Task: estimate the DFT-HSE06 result for boron nitride (BN) (P$\bar{6}$m2) (ε$_{biax}$ = +3% in the (0001) plane).
Answer: computed smallest valence-to-conduction band gap at the same k-point 5.564 eV
Measurements on BN (hexagonal (layered), P63/mmc) find a smallest direct gap of 6.42 eV (film, 300 K, photocurrent excitation spectroscopy).

Q: What does DFT-PBE give for ordered AlP$_{0.75}$Sb$_{0.25}$ (R3m) (+2% [0001] uniaxial strain) (remark: doubtful: the gap is so narrow that the bands may be crossed or inverted)?
A: The computed smallest valence-to-conduction band gap at the same k-point is 0.559 eV.